With GW (G₀W₀@PBE), we obtain for InAlP2 (space group P-4m2) (+1% uniaxial strain along [110], other dimensions held) a calculated minimum direct energy gap of 2.202 eV. Experiment gives In0.5Al0.5P (zincblende random alloy, F-43m) a smallest direct gap of 2.6 eV (film, low-temperature optical absorption).
Calculations on orthorhombic ZrSiO$_4$ (zirconium orthosilicate) (space group Cmmm) with HSE yield a calculated minimum direct energy gap of 3.034 eV.
Calculations on orthorhombic ordered Cd$_{0.5}$Zn$_{0.5}$Te (space group Pmn2$_1$) (biaxially strained by +2% in the (001) plane, cell otherwise fixed) with GLLB-SC yield a calculated minimum direct energy gap of 1.362 eV.
Calculations on TlCl (space group Cmcm) (+1% biaxial strain in the (100) plane, other dimensions held) with GLLB-SC yield a calculated minimum direct energy gap of 4.113 eV. When unstrained TlCl (Pm-3m) is measured, the smallest direct gap is 3.42 eV.
Calculations on a 2D slab of Bi$_2$Te$_3$ (bismuth(III) telluride) with HSE06@PBE yield a calculated minimum direct energy gap of 1.782 eV.
Calculations on rhombohedral SnSi$_5$C$_6$ (space group R3) (+0.8% (0001) biaxial strain) with HSE06@PBE yield a calculated minimum direct energy gap of 3.674 eV.
With PBE+D3, we obtain for a 2D slab of As$_2$Te$_3$ (arsenic tritelluride) a calculated minimum direct energy gap of 0.758 eV.
With HSE06@PBE, we obtain for trigonal HfO$_2$ (hafnia) (space group P3$_1$21) ([11$\bar{2}$0], [1$\bar{1}$00] shear strain component = +3%) a calculated minimum direct energy gap of 6.122 eV. Experimentally, unstrained HfO2 (monoclinic, P21/c) has a smallest direct gap of 5.61 eV (powder, 300 K, diffuse reflectance).
Calculations on monoclinic ordered Sn$_{1.5}$Ge$_{0.5}$SiN$_4$ (space group Pm) with HSE06@PBE yield a calculated minimum direct energy gap of 2.719 eV.
Calculations on Pb4S2SeTe (space group Pm) (+1.5% biaxial strain in the (100) plane) with PBE0@PBE yield a calculated minimum direct energy gap of 1.454 eV.
With HSE, we obtain for orthorhombic GeSi$_{11}$ (space group Pmm2) (+3% [010] uniaxial strain) a calculated minimum direct energy gap of 0.853 eV.
Calculations on orthorhombic cadmium diphosphide with HSE06@PBE yield a calculated minimum direct energy gap of 2.386 eV. As measured, CdP2 (P43212) has a band gap of 2.02 eV (single crystal, 293 K).
Calculations on Sn2GeSi7 (space group Imm2) (+4.5% shear strain between [001] and [100]) with HSE yield a calculated minimum direct energy gap of 0.496 eV.
Calculations on trigonal ordered In$_{0.75}$Ga$_{0.25}$Se$_{0.75}$S$_{0.25}$ (space group P3m1) (-1% (0001) biaxial strain) with HSE yield a calculated minimum direct energy gap of 1.376 eV.
Calculations on orthorhombic ordered Cd$_{0.25}$Mg$_{0.75}$S$_{0.5}$Se$_{0.5}$ (space group Cmm2) (+1.5% (001) biaxial strain) with r²SCAN+D4 yield a calculated minimum direct energy gap of 2.801 eV.
With GGA-PBEsol, we obtain for orthorhombic ordered Mg$_{0.75}$Zn$_{0.25}$O (space group Pmmm) (-1% [100] uniaxial strain) a calculated minimum direct energy gap of 3.425 eV.